DFT results

Calculations on Cu2 O3 Si1 (Cmc2₁, no. 36) (temperature: 300, mass of: Si, mass: 72.6) with Boltzmann equation in r2SCAN, with Si's mass set to 72.6 yield a r2SCAN Boltzmann-transport lattice thermal conductivity κ_lat at 300 K, averaged over x, y and z, with the mass of one element artificially changed of 3.47 W/m-K, a largest principal value of the r2SCAN BTE lattice thermal conductivity tensor at 300 K with the mass of one element artificially altered of 4.72 W/m-K, a lowest directional κ_L at 300 K (r2SCAN, phonon BTE, mass of one element altered) of 2.69 W/m-K, a ratio of κ_ph along the most conductive direction to that along the least conductive at 300 K with one element assigned a different mass (Boltzmann transport, r²SCAN meta-GGA) of 1.76, an orientationally averaged lattice thermal conductivity κ_l at 300 K with monoisotopic elements and mass substitution on one species (Peierls–Boltzmann equation, r2SCAN) of 3.48 W/m-K and a mean relative phonon linewidth at 300 K (BTE, r2SCAN, one element's mass changed) of 2.84 %.
With DD-r2SCANH with spin-orbit coupling, we obtain for Be2 S3 Zn1 (Fdd2, no. 43) a DD-r²SCANH direct–fundamental gap difference E_g,dir − E_g of 0.00 eV.
With PBEsol, we obtain for Hf1 Mg1 Pd1 (P4/nmm, no. 129) (compare: mixture) an electronic band gap from the PBE functional revised for solids (PBEsol) of 0.00 eV.
With HSE06+D3, we obtain for As4 Cd1 Ga4 S1 (R3m, no. 160) a theoretical electronic band gap of 1.47 eV.
With strained cells' levels (r2SCAN, without spin-orbit coupling), we obtain for Al1 In3 Sb4 (I-42m, no. 121) a conduction-band deformation potential of 7.5 eV.
Calculations on Cu2ZnSnTe2Se2 (C2) with r2SCAN+rVV10 yield a theoretical electronic band gap of 0.00 eV.
Calculations on PrCr2Si2C (P4/mmm) with r²SCAN yield an E_form of -0.41 eV/atom.
With r²SCAN, we obtain for the (21-31) surface plane of Al6 B1 Fe10 (P-31m, no. 162) an E_surf of 2.09 J m⁻².
With HSE06, we obtain for Sc3GeN2 (P63/mmc) a cutoff MFP giving half of the total lattice thermal conductivity at 300 K by the BTE with the HSE06 hybrid functional of 41.4 nm and a four-phonon scattering rate normalized to the total rate for heat-carrying phonons at 300 K (BTE at the HSE06 level) of 12.1 %.
With r²SCAN, we obtain for O6 Sn2 Th1 (C2/m, no. 12) a shear elastic modulus of 62 GPa and an E of 164 GPa.
Calculations on Mo1 Na2 O4 (Fd-3m, no. 227) with HSE06 yield a HSE06 lattice thermal conductivity in the a direction at 300 K from the phonon BTE of 1.99 W/m-K, a lattice thermal conductivity along the b axis at 300 K from the Boltzmann transport equation with HSE06 of 1.99 W/m-K, a κ_L along c at 300 K (HSE06, phonon BTE) of 1.99 W/m-K, a cutoff MFP giving half of the total lattice thermal conductivity at 300 K by the BTE with the HSE06 hybrid functional of 8.1 nm, a mean phonon thermal conductivity κ_ph at 300 K for isotopically pure material (Boltzmann transport, HSE06) of 2.05 W/m-K and a four-phonon scattering rate normalized to the total rate for heat-carrying phonons at 300 K (BTE at the HSE06 level) of 16.1 %.
Experimentally, Si (Fd-3m) has a volume of 20.02 Å³/atom (diffraction). With r²SCAN, we obtain for open-framework Si (Si24) an atomic volume of 21.7 Å3/atom.